PBE+D3(BJ) gives a sheet of Sb2Te3 (-0.5% biaxial strain in its plane) a calculated smallest direct gap of 0.883 eV. PBEsol gives GeO8Ti3 (#21) (with the lattice vectors of HfTi3O8) (remark: without LO-TO splitting) a top zone-centre optical mode of 732 cm⁻¹. GLLB-SC predicts that In2ClI (Amm2) (+1.2% biaxial strain in the (001) plane) has a calculated energy band gap of 2.01 eV. HSE06 gives AgCrMn3O8 (#12) a maximum local spin moment of 2.988 Bohr magnetons. PBEsol predicts that B2 CuPd (#221) has a crystallographic density Dx of 10.87 g/cm³, an average nearest-neighbor distance ⟨dNN⟩ of 2.564 Å, an a of 2.961 Å and a ⟨dNN⟩ (Pd site, 8-fold coordination) of 2.564 Å. Experiment gives it a = 2.988 Å. MACE-MPA-0+D3(BJ) (machine-learned potential) predicts that ordered AuCl0.5I0.5 (#99) has a volume of 25.2 Å³ per atom. MEAM (force field) predicts that L10 FePt (#123) ((001) plane strained biaxially by +1.6%, remaining dimensions unchanged) has an energy relative to the unstrained structure of 10.59 meV/atom and a mean in-plane stress (negative in compression) of 7.595 GPa. r²SCAN gives VMoN2 (P-3m1) (remark: doubtful: the cell's symmetry or starting geometry may have kept it from a lower structure) a formation enthalpy of -0.88 eV per atom. PBEsol predicts that Mo2P4TaW (#38) (+1% biaxial strain parallel to (001)) has an average DOS within approximately ±0.2 eV of the Fermi level of 0.451 states/eV per atom, an energy relative to the unstrained structure of 4.075 meV/atom and a mean in-plane stress (negative in compression) of 4.578 GPa. PET-OMat-S (machine-learned potential) predicts that CoVSi2 (P4/mmm) has a lowest q = 0 optical phonon frequency ν_opt (minus sign if imaginary) of 134.4 cm⁻¹. PET-OMAD-S (machine-learned potential) predicts that C4Si3Ta (#156) (remark: without LO-TO splitting) has a top zone-centre optical mode of 872 cm⁻¹. LDA predicts that ordered Mg0.5Zn0.5O (#12) (-3.6% [100] uniaxial strain) has a calculated smallest direct gap of 2.497 eV. Experimentally, Mg0.5Zn0.5O (alloy, P63mc) has a band gap of 4.5 eV (film). WC predicts that L12 FeNi3 (#221) (remark: doubtful) has a mean magnitude of the group velocity on the Fermi surface of 3.195 10⁵ m/s. r²SCAN predicts that BiGeSbTe4 (#119) (pressurized to 2 GPa) has a calculated energy band gap of 0.00 eV. As measured, BiGeSbTe4 (trigonal, R-3m) at ambient pressure has a band gap of 0.2 eV. r²SCAN gives Al8Cu4Y (#139) (+3% biaxial strain parallel to (001)) an average DOS within approximately ±0.4 eV of the Fermi level of 0.267 states/eV per atom. r²SCAN predicts that FeKO6Te2 (#186) has a maximum local spin moment of 4.160 Bohr magnetons.